Simulation summary

formula & space group & case & method & result & experiment \\
\hline
Cd$_4$OF$_6$ & No. 137 & - & r2SCAN & volume per atom 13.9 Å3/atom & volume = 13.82 Å³/atom (293 K, diffraction) \\
Cs$_3$SbSe$_3$ & No. 198 & - & r²SCAN+rVV10 & G-modulus 6 GPa; tensile modulus 15 GPa & - \\
SnAuZnCuS$_4$ & No. 82 & (103) slab & r²SCAN+rVV10 & specific surface energy 0.56 J/m² & - \\
Ga$_2$Mn & No. 123 & - & r²SCAN+rVV10 & G-modulus 66 GPa; tensile modulus 159 GPa & - \\
BBO & No. 161 & - & r2SCAN & G-modulus 12 GPa; tensile modulus 33 GPa & shear modulus = 11 GPa (β), Young's modulus = 30 GPa (β) \\
ilmenite-type MnMgO$_3$ & - & - & r2SCAN & heat of formation -2.46 eV per atom & - \\
ordered Cd$_{0.875}$Zn$_{0.125}$Te & No. 216 & cobalt interstitial & the study of a defect (r²SCAN+rVV10, against HSE06's band edges) & ΔE$_f$ of the defect at midgap under optimal growth conditions for its formation 1.85 eV; midgap interstitial formation energy E$_{form}$ relative to the elemental phase 1.85 eV & - \\
wurtzite zinc oxide & No. 186 & gold substitutional on zinc & r²SCAN, against HSE06's band edges & donor transition level below the conduction band minimum 1.70 eV; defect acceptor level above the valence band edge 1.64 eV; deepest defect level measured from the nearest band edge 0.88 eV & - \\
Hg4CdSe5 & I-4m2 & - & r2SCAN & bulk modulus B 50 GPa & - \\
GaTa & No. 63 & - & r2SCAN & volume per atom 16.2 Å3/atom & - \\
monoclinic UFeZn2 & P21/m, No. 11 & - & r2SCAN & minimum swap energy ΔE$_{swap}$ over pairs of unlike atoms 1.61 eV & - \\
CaPtSn & Pnma & (201) surface & r2SCAN & electron work function 3.49 eV & - \\
PbTi2O5 & Pmmn & - & r²SCAN+U & volume per atom 13.7 Å3/atom & - \\
GaPSe$_4$ & No. 112 & - & optB86b-vdW & computed bandgap 1.27 eV & - \\
ordered Ta$_{2.5}$Nb$_{0.5}$C$_2$ & No. 12 & - & PBEsol & volume per atom 12.7 Å3/atom & - \\
chalcopyrite AgAlSe2 & I-42d & - & r2SCAN & D$_{calc}$ 4.94 g/cm³; energy relative to competing phases -49 meV per atom; energy of cohesion 3.62 eV per atom & density = 5.07 g/cm³ (chalcopyrite, X-ray) \\